According to PBEsol, NaInSe2 (I-42d) has a theoretical Eg of 1.40 eV.
According to HSE06, monoclinic ordered InSe0.5S0.5 (C2/c) has a theoretical Eg of 0.83 eV.
According to optB86b-vdW, orthorhombic Sr(OH)2 (strontium dihydroxide) (Pnma) has a theoretical Eg of 4.17 eV.
At the r2SCAN level, rhombohedral B2CoO6Sc (R-3) shows a theoretical Eg of 1.94 eV.
At the r2SCAN level, K2Si4O9 (C2) shows a theoretical Eg of 5.23 eV.
According to PBE, cubic LiSbSn (F-43m) has a theoretical Eg of 0.00 eV.
At the DD-r2SCANH with spin-orbit coupling level, monoclinic Li3TaO4 (trilithium tantalate) (C2/m) shows a theoretical Eg of 6.40 eV. Measurements on Li3TaO4 (alloy, Fm-3m) find a band gap of 4.65 eV.
According to r2SCAN, orthorhombic Na3BO3 (trisodium orthoborate) (Pnma) has a theoretical Eg of 3.80 eV.
According to DD-r2SCANH with spin-orbit coupling, rhombohedral CaO2Tl2 (R-3m) has a theoretical Eg of 2.90 eV.
According to HSE06, cubic RhScTe (F-43m) has a theoretical Eg of 0.99 eV.
At the PBEsol level, hexagonal Al2LaRh3 (P6/mmm) shows a theoretical Eg of 0.00 eV.
At the G0W0 with spin-orbit coupling level, monoclinic BiAsO4 (bismuth orthoarsenate) (P2_1/m) shows a theoretical Eg of 5.13 eV.
According to HSE06, AuAlSiSe4 (I-4) has a theoretical Eg of 2.24 eV.
At the r2SCAN level, Hg2Pb (P6222) shows a theoretical Eg of 0.00 eV.
At the HSE06 level, Cs2ZnSiTe4 (C2) shows a theoretical Eg of 2.34 eV.
According to HSE06+D3, alpha-mercury diiodide has a theoretical Eg of 2.05 eV. When HgI2 (P42/nmc) is measured, the band gap is 2.13 eV (tetragonal, 298 K).
According to DD-r2SCANH with spin-orbit coupling, Th2(CN2)N2 (Cmce) has a theoretical Eg of 3.95 eV.
According to HSE06, cubic perovskite lead(II) titanate has a theoretical Eg of 2.72 eV.
At the LDA level, trigonal Pd2Se3Te4 (P31m) shows a theoretical Eg of 0.00 eV.
According to DD-r2SCANH with spin-orbit coupling, GaAlAs2 (P-4m2) has a theoretical Eg of 2.06 eV.
At the HSE06 level, cubic GaLi2Tb (Fm-3m) (remark: 4f levels left out) shows a theoretical Eg of 0.00 eV.
According to DD-r2SCANH with spin-orbit coupling, tetragonal AlAuTe2 (I-42d) has a theoretical Eg of 1.04 eV.
According to DD-r2SCANH, Li2MgSiO4 (P21/c) has a theoretical Eg of 9.08 eV.
At the r2SCAN+rVV10 level, Na6Ba2CdO6 (P-31m) shows a theoretical Eg of 2.15 eV.